Computed values

According to PBE+U, Na2ScNiF7 [Imma] has a magnetic moment of 0.00 μB per atom.

According to DFT (LDA), Zr3GeO8 [Amm2, #38] has an electron effective mass of 0.74 electron masses.

At the SevenNet-0 (machine-learned potential) level, SnSi7C4Ge4 [P3m1, #156] shows a volume of 15.3 Å³ per atom.

At the SCAN level, MoWN2 [P-3m1, #164] shows a density of states within about 0.4 eV of the Fermi level of 0.437 states/eV per atom.

According to WC, HfGeO4 (hafnium germanate) [I-4m2, #119] has an elastic constant C33 of 234.5 GPa, an elastic constant C44 of 37.98 GPa, a Poisson's ratio (Hill average) of 0.361, a longitudinal speed of sound in a polycrystal of 5.959 km/s, a transverse speed of sound in a polycrystal of 2.777 km/s and an elastic Debye temperature of 401.0 K.

According to HSE06@PBE, AlGaO3 [Cm, #8] (-0.8% biaxial strain in the (001) plane) has a calculated band gap of 4.84 eV. In experiments on AlGaO3 (alloy, R-3c), the band gap is 6.45 eV (film, XPS energy-loss onset).

At the PET-OMat-S (machine-learned potential) level, Ga2ScPO7 [Cm, #8] shows a volume of 12.2 Å³ per atom.

According to DFT-r2SCAN, Ge3Sn [P-4m2] has a formation energy of 0.05 eV per atom.